DFT results

At the r2SCAN meta-GGA level, RhMg2As in F-43m shows a ρ of 5.86 g/cm³, a cohesive energy per atom of 3.22 eV per atom and a total DOS at the Fermi energy of 0.223 per eV per atom.
At the r2SCAN meta-GGA level, the (1 -1 0) surface of CdNaGeAs2 in P-1 shows a surface energy σ of 0.37 J/m2.
According to r2SCAN meta-GGA, a neutral Se vacancy in RbTlSe3 in Cmc21 has a ΔM_tot per vacancy of 0.00 Bohr magnetons.
At the r2SCAN+rVV10 level, Sc6BiSe5 in C2/m shows a ρ of 5.70 g/cm³, an energy relative to competing phases of 53 meV/atom, a cohesive energy per atom of 5.09 eV per atom and a total DOS at the Fermi energy of 0.53 per eV per atom.
At the r2SCAN+D4 level, As2TeSe6 in C2/m shows a ρ of 5.68 g/cm³, an energy relative to competing phases of 88 meV/atom and a total DOS at the Fermi energy of 0.44 per eV per atom.
According to r2SCAN+rVV10, KC3O4N3 in C2/m has a calculated band gap of 1.00 eV.
According to r2SCAN+rVV10, ZnKP in P6_3/mmc has a ρ of 3.16 g/cm³, an energy relative to competing phases of -103 meV/atom and a cohesive energy per atom of 2.64 eV per atom.
At the HSE06 hybrid DFT level, CdCa2SrO4 in R-3m shows a calculated smallest direct gap of 4.15 eV.
At the r2SCAN+rVV10 level, the (11-20) surface of GaScZnO4 in R3m shows a semi-local DFT electron affinity (EA) of 3.04 eV and an ionization potential (semilocal DFT) of 5.96 eV.
At the BEEF-vdW, on RPBE's structures level, the (1 3 1) surface of Mn5Ge in Cmmm (slab: large) (remark: relaxed again to a volume 9% smaller than its try's) shows a BEEF-vdW-computed energy of adsorption for CH3 of 0.21 eV.
At the r2SCAN meta-GGA level, neutral V_O in corundum-type Ta2Mg4O9 in P-3c1 (O-rich) shows a defect formation energy of 6.44 eV.
According to HSE06 hybrid DFT, Ca3Nb2O8 in C2/m has a calculated band gap of 5.68 eV.
At the r2SCAN+D4 level, Bi2Ge2S5 in P-3m1 shows a calculated smallest direct gap of 0.87 eV.
At the r2SCAN+U level, Sr4Ca3CdCo4P8O32 in P1 shows a B_0 of 86 GPa.
According to r2SCAN meta-GGA, the (001) surface of FeNi2 in I41/amd has a workfunction of 4.74 eV.
At the r2SCAN+rVV10 level, Sr2CaF6 in Immm shows a ΔH_f of -4.27 eV per atom.
According to r2SCAN+rVV10, the (2 1 1) surface of half-Heusler InLiGe has a surface energy σ of 0.95 J/m2.
According to r2SCAN meta-GGA, He_i in Ru5Ni in P-62m (remark: in a cell of 18 atoms) has an interstitial helium binding energy of -5.00 eV and a ΔV_rel(He_i) of 6.2 Å³.
At the r2SCANh level, Nb8MgY7O32 in P1 shows a volume per atom of 12.1 A^3/atom.
According to r2SCAN meta-GGA, alpha-Zr2O(PO4)2 in C2/m has a net spin moment of 0.00 μB per atom.
According to r2SCAN+rVV10, Bi6SeO12 in R-3 has a ρ of 8.97 g/cm³, an energy relative to competing phases of 92 meV/atom and a cohesive energy per atom of 3.93 eV per atom.
According to DFT (PBEsol), the (112) surface of Ta4ZnB in P4/mcc has a surface energy σ of 3.04 J/m2.
At the r2SCAN meta-GGA level, 3C-SiC in F-43m (remark: without LO-TO splitting) shows a highest phonon wavenumber at q = 0 (without LO–TO splitting) of 799 cm^-1. Experiment gives SiC (F-43m) a highest zone-centre phonon of 797.5 cm⁻¹ (3C (zinc blende), 292 K, FTIR reflectance).
At the r2SCAN meta-GGA level, LaZr5N4 in C2/m shows a modulus of rigidity (G) of 92 GPa and an elastic modulus (E) of 234 GPa.
According to r2SCAN meta-GGA, IrCaO4 in P2_1 has a volume per atom of 12.2 A^3/atom.
According to r2SCAN meta-GGA, Cs2AgNbS4 in Fddd has a clamped-ion permittivity ε_∞ computed with the r2SCAN functional of 3.93.
According to r2SCAN+rVV10, ZnHgMg2Se4 in I-42m has a ρ of 5.09 g/cm³, an energy relative to competing phases of 29 meV/atom and a cohesive energy per atom of 3.09 eV per atom.
According to r2SCAN meta-GGA, MgAg3F6 in P2_1/c has a B_0 of 73 GPa.
According to HSE06 hybrid DFT, MnGe2Se4 in Cm has a calculated band gap of 0.00 eV.
At the r2SCAN meta-GGA level, the (0 0 1) surface of Sc4O5 in I4/m shows a r2SCAN energy change on adsorption of CH4 without dissociation of -0.14 eV.
At the r2SCAN+rVV10 level, the (2 0 -1) surface of VMnTe3 in P2_1/m shows a surface energy σ of 0.51 J/m2.
According to r2SCAN meta-GGA, the (101) surface of NiRhSn4 in I422 (no spin) has a surface energy σ of 0.67 J/m2.